Computed values

Compound & Space group & System & experiment & Method & Mean atomic volume [Å³ per atom] \\
\hline
NaInTiF6 & P312 & - & - & LDA & 15 \\
Ga2GeSe & I-42d & at 8 GPa & - & HSE06 & 22 \\
Hf4AgZnN2 & P-6m2 & - & - & MS-PBEl & 16 \\
Pb2Se3S & No. 6 & - & - & PBEsol & 29 \\
Hf3B4 & No. 71 & - & - & HSE06 & 12 \\
zinc telluride (ZnTe) & No. 186 & - & ZnTe (F-43m): volume = 28.08 Å³/atom (diffraction) & Stillinger-Weber (force field) & 28 \\
InGa4P5 & No. 160 & +1% uniaxial strain along [0001] & - & PBEsol & 21 \\
Ag2NiSn & No. 123 & - & - & r2SCAN & 17 \\
CsK2F3 & P-3m1 & - & - & PET-MAD-S 1.6+D3(BJ) (machine-learned potential) & 21 \\
Ti5TaAu2 & No. 115 & - & - & mBEEF & 16 \\
YTaAl4 & F-43m & - & - & BEEF-vdW & 18 \\
YScNi2Al4 & Amm2 & - & - & MACE-MPA-0 (machine-learned potential) & 17 \\
Sn3As2Se5S & No. 1 & - & - & HSE06 & 28 \\
Pt3Ag & Cmmm & - & Pt3Ag (Pm-3m): volume = 14.83 Å³/atom (diffraction) & r2SCAN+D3(BJ)-ATM & 15 \\
rocksalt titanium mononitride & - & - & volume = 9.49 Å³/atom (diffraction) & LAK & 10 \\
Gd4P3Sb & No. 65 & - & - & r2SCAN & 25 \\
FrPtCl5F & No. 8 & - & - & PBEsol & 27 \\
Ta6Nb & No. 148 & - & - & r2SCAN & 18 \\
montroydite (mercury(II) oxide) & No. 62 & +2% biaxial strain in the (001) plane & unstrained HgO (Pnma): volume = 16.07 Å³/atom (diffraction) & rVV10 & 17 \\
cubic calcium zirconium oxide & - & - & volume = 12.99 Å³/atom (diffraction) & PBEsol & 14 \\
cubic BZO & - & - & volume = 14.73 Å³/atom (diffraction) & optPBE-vdW & 15 \\
ScPdGa & No. 187 & - & - & PET-OMat-S (machine-learned potential) & 18 \\
gold (Au) & No. 225 & +1.5% uniaxial strain along [111] & unstrained Au (Fm-3m): volume = 16.88 Å³/atom (293 K, diffraction) & EAM (force field) & 17 \\
Hf3PbO8 & No. 71 & -2% biaxial strain in the (001) plane & - & PBEsol & 12 \\